TaVBC in Cmcm
functional: PBEsol
density: 10.54 g/cm³
energy above competing phases: 14 meV/atom
states at Fermi level: 0.71 per eV per atom

intermetallic Pd2AuTl in P4/mmm
functional: r2SCAN
shear modulus: 45 GPa
Young's modulus: 122 GPa

monoclinic GaAlO3 in C2/m
functional: HSE06
computed least direct gap: 5.22 eV
density: 4.88 g/cm³
energy above competing phases: 1 meV/atom
measured: GaAlO3 (alloy, R-3c): band gap = 6.45 eV (film, XPS energy-loss onset)

KTlCS3(010) surface in Cc
functional: r²SCAN+rVV10
surface energy: 0.3 J/m²